Calculated properties

With r²SCAN, we obtain for beta-Zr (space group Im-3m, no. 229) a volume of 23.0 Å³ per atom. In experiments on it, the volume is 23.72 Å³/atom (diffraction). Calculations on Br1 Na1 P1 Sc1 (space group R3m, no. 160) with GGA-PBE yield a volume of 23.8 Å³ per atom. With GGA-PBE, we obtain for Ga1 N4 Sc2 Y1 (space group P4/mmm, no. 123) (-1.5% biaxial strain parallel to (001)) a volume of 11.9 Å³ per atom. Calculations on body-centered tetragonal In with PBE+D3(BJ) yield a volume of 26.6 Å³ per atom. As measured, it has a volume of 26.02 Å³/atom (diffraction). Calculations on Hf2 O10 Zr3 (space group R-3m, no. 166) with GGA-PBEsol yield a volume of 10.7 Å³ per atom. Calculations on Mg1 S1 (space group P4/nmm, no. 129) (at 2 GPa) with GGA-PBE yield a volume of 19.5 Å³ per atom. As measured, Mg1 S1 (Fm-3m) at ambient pressure has a volume of 17.61 Å³/atom (diffraction). Calculations on C54-TiSi2 with PET-OMat-S (machine-learned potential) yield a volume of 14.1 Å³ per atom. Measurements on TiSi2 (Fddd) find a volume of 14.14 Å³/atom (diffraction). Calculations on Cu1 Ge1 Mg1 O6 Sn1 (space group R3, no. 146) with SevenNet-l3i5 (machine-learned potential) yield a volume of 10.9 Å³ per atom. Calculations on Pb2 S1 Se1 (space group R-3m, no. 166) with GGA-PBE yield a volume of 28.5 Å³ per atom. With CHGNet 0.3.0 (machine-learned potential), we obtain for Mn1 Na1 Sb1 (space group P4/nmm, no. 129) (uniaxial strain ∥ [110]: -1%) a volume of 24.2 Å³ per atom. With GGA-PBEsol, we obtain for Cd1 Mg1 O4 Zn2 (space group P3m1, no. 156) a volume of 12.8 Å³ per atom. With PET-MAD-S 1.6+D3(BJ) (machine-learned potential), we obtain for Ga2TeSe (space group P63mc) (+3% biaxial strain in the (0001) plane) a volume of 28.4 Å³ per atom. Calculations on SnPbGe2 (space group R3m) with RPBE yield a volume of 33.0 Å³ per atom. Calculations on Bi1 Br1 Cl5 Cs2 In1 (space group I4mm, no. 107) (uniaxial strain ∥ [001]: -2.25%) with GGA-PBE yield a volume of 38.3 Å³ per atom. Calculations on Ge2 Ni1 Pt1 (space group Pmc2_1, no. 26) with GGA-PBE yield a volume of 15.3 Å³ per atom. Calculations on Ni1 Si2 (space group Fm-3m, no. 225) (uniaxial strain ∥ [001]: -2.4%) with GGA-PBE yield a volume of 13.4 Å³ per atom. Experiment gives unstrained Ni1 Si2 (Fm-3m) a volume of 13.17 Å³/atom (diffraction). Calculations on Hf1 N4 Zr3 (space group P-3m1, no. 164) (at 12 GPa) with GGA-PBEsol yield a volume of 11.2 Å³ per atom. Calculations on Cs2PtC2 (space group P-3m1) with r²SCAN yield a volume of 29.4 Å³ per atom. When Cs2PtC2 (P-3m1) is measured, the volume is 28.71 Å³/atom (diffraction). With MEAM (force field), we obtain for Pt2Mo-type VNi2 (+0.75% biaxial strain parallel to (010)) (remark: doubtful: it relaxed to a cell whose proportions differ from the given one's by over 8%) a volume of 12.3 Å³ per atom. In experiments on unstrained VNi2 (Immm), the volume is 11.57 Å³/atom (diffraction). Calculations on Al1 N2 Sc1 (space group R-3m, no. 166) with rSCAN yield a volume of 9.8 Å³ per atom. Calculations on hexagonal Gd2O3 (space group P-3m1) with MACE-MPA-0 (machine-learned potential) yield a volume of 14.4 Å³ per atom. When Gd2O3 (Ia-3) is measured, the volume is 15.70 Å³/atom (diffraction). With GGA-PBE, we obtain for Co2 Cu2 Ni3 (space group R3m, no. 160) a volume of 11.2 Å³ per atom. With SevenNet-l3i5 (machine-learned potential), we obtain for Ge3Bi2Se3Te3 (space group C2/m) a volume of 29.0 Å³ per atom. Calculations on Al1 N1 (space group F-43m, no. 216) with GGA-PBE yield a volume of 10.6 Å³ per atom. In experiments on Al1 N1 (P63mc), the volume is 10.43 Å³/atom (diffraction). Calculations on LaTiO3 (space group P3m1) with GGA-PBE yield a volume of 13.5 Å³ per atom. As measured, LaTiO3 (Pm-3m) has a volume of 12.05 Å³/atom (diffraction). Calculations on Ga4Se3S (space group P3m1) (P3m1 order with 0% unlike pairs) with PET-MAD-S 1.6+D3(BJ) (machine-learned potential) yield a volume of 23.6 Å³ per atom. Calculations on C1 Ge3 Si3 Sn1 (space group Pmm2, no. 25) (-3.6% biaxial strain parallel to (001)) with r²SCAN yield a volume of 18.5 Å³ per atom. With MACE-MPA-0 (machine-learned potential), we obtain for PtCuAl2 (space group P2/m) (-3% biaxial strain in the (001) plane) a volume of 13.9 Å³ per atom. Calculations on Ni2PCl (space group P-4m2) with GGA-PBE yield a volume of 15.9 Å³ per atom. Calculations on Pd1 S1 (space group P6_3/mmc, no. 194) with PET-MAD-S 1.6 (machine-learned potential) yield a volume of 16.4 Å³ per atom. In the lab, Pd1 S1 (P42/m) shows a volume of 17.08 Å³/atom (diffraction). With PBE+D4, we obtain for Al2O3 (space group R3m) (+2.4% uniaxial strain along [0001]) a volume of 9.2 Å³ per atom. In experiments on unstrained Al2O3 (R-3c), the volume is 8.49 Å³/atom (298 K, diffraction). Calculations on Ga4 S1 Se1 Te2 (space group P3m1, no. 156) with LDA yield a volume of 25.8 Å³ per atom.